Simulation summary

According to GGA-PBEsol, TiO2(B) (C2/m) (+0.75% biaxial strain in the (100) plane) has a unit-cell parameter a of 12.11 Å, a b-axis lattice constant of 3.762 Å, a unit cell dimension c of 6.586 Å, a mass density of 3.705 g/cm3, an average distance from each atom to its closest neighbor of 1.857 Å and a minimum first-shell coordination distance d$_{min}$ of Ti of 1.771 Å. In experiments on TiO2 (C2/m), a = 12.179, b = 3.741, c = 6.525 Å (powder, diffraction, on the paper's own axes). In experiments on unstrained TiO2 (TiO2(B), monoclinic, C2/m), the density is 3.73 g/cm³.
At the GGA-PBE level, Al$_3$AsBi$_2$Ga$_3$Sb$_3$ (Cm) shows a unit-cell parameter a of 7.599 Å, a b-axis lattice constant of 13.18 Å, a unit cell dimension c of 7.601 Å, a mass density of 5.313 g/cm3, an average distance from each atom to its closest neighbor of 2.625 Å and an angle β between the conventional lattice vectors a and c of 109.4 degrees.
According to GGA-PBE, CSi$_3$Sn (C2/m) has a unit-cell parameter a of 11.57 Å, a b-axis lattice constant of 3.236 Å, a unit cell dimension c of 10.28 Å, a mass density of 4.122 g/cm3, an average distance from each atom to its closest neighbor of 2.113 Å and an angle β between the conventional lattice vectors a and c of 115.9 degrees.
According to GGA-PBEsol, ClF$_2$Na$_3$ (Immm) (ordered Immm structure) has a unit-cell parameter a of 3.475 Å, a b-axis lattice constant of 5.166 Å, a unit cell dimension c of 10.55 Å, a mass density of 2.498 g/cm3 and an average distance from each atom to its closest neighbor of 2.354 Å.
At the GGA-PBEsol level, alpha-Ga2O3 (R-3c) (+0.8% biaxial strain in the (0001) plane) shows a unit-cell parameter a of 5.046 Å, a unit cell dimension c of 13.38 Å, a mass density of 6.331 g/cm3, an average distance from each atom to its closest neighbor of 1.940 Å, a minimum first-shell coordination distance d$_{min}$ of O of 1.940 Å and a longest O–X distance (X = first-shell neighbor) of 2.088 Å. In the lab, unstrained Ga2O3 (α (corundum type), R-3c) shows a density of 6.4762 g/cm³ (297 K, X-ray density). In the lab, unstrained Ga2O3 (α, D5_1 type, R-3c) shows a = 4.96, c = 13.42 Å.
At the GGA-PBEsol level, LiInFe4O8 (F-43m) (remark: not the ground state) shows a unit-cell parameter a of 8.454 Å, a mass density of 5.201 g/cm3 and an average distance from each atom to its closest neighbor of 2.004 Å.
According to PBE+D3(BJ), NbReS$_4$ (R3m) (under an applied pressure of 1.5 GPa) has a unit-cell parameter a of 3.238 Å, a unit cell dimension c of 33.48 Å, a mass density of 6.675 g/cm3, an average distance from each atom to its closest neighbor of 2.419 Å and an average Nb-site bond length (6 nearest neighbors) of 2.447 Å.
At the PBE+D3(BJ) level, VZrS2Se2 (P-3m1) (+1.5% biaxial strain in the (0001) plane) shows a unit-cell parameter a of 3.543 Å, a unit cell dimension c of 11.29 Å, a mass density of 4.928 g/cm3, an average distance from each atom to its closest neighbor of 2.539 Å, a minimum first-shell coordination distance d$_{min}$ of V of 2.422 Å and a longest V–X distance (X = first-shell neighbor) of 2.422 Å.
At the GGA-PBE level, AuGdIn (P$\bar{6}$2m) shows a unit-cell parameter a of 7.782 Å, a unit cell dimension c of 4.089 Å, a mass density of 10.90 g/cm3 and an average distance from each atom to its closest neighbor of 2.965 Å. Measurements on it find a = 7.698, c = 3.978 Å (diffraction).
At the GGA-PBEsol level, Fe6PtNi (P4/mmm) (+1% biaxial strain in the (001) plane) shows a unit-cell parameter a of 3.936 Å, a unit cell dimension c of 6.096 Å, a mass density of 10.35 g/cm3, an average distance from each atom to its closest neighbor of 2.467 Å, a minimum first-shell coordination distance d$_{min}$ of Fe of 2.443 Å and a longest Fe–X distance (X = first-shell neighbor) of 3.048 Å.
At the rev-vdW-DF2 level, Ge$_4$S$_2$SeTe (Pm) (Pm-ordered, unlike-pair fraction 22%) shows a unit-cell parameter a of 4.443 Å, a b-axis lattice constant of 3.873 Å, a unit cell dimension c of 10.89 Å, a mass density of 4.972 g/cm3 and an average distance from each atom to its closest neighbor of 2.532 Å.
At the GGA-PBE level, Pb$_5$S$_4$Se$_2$Sn (C2/m) (under uniaxial strain of -1.5% in the [010] direction) shows a unit-cell parameter a of 22.30 Å, a b-axis lattice constant of 4.217 Å, a unit cell dimension c of 7.439 Å, a mass density of 7.235 g/cm3, an average distance from each atom to its closest neighbor of 2.994 Å and a minimum first-shell coordination distance d$_{min}$ of Pb of 2.990 Å.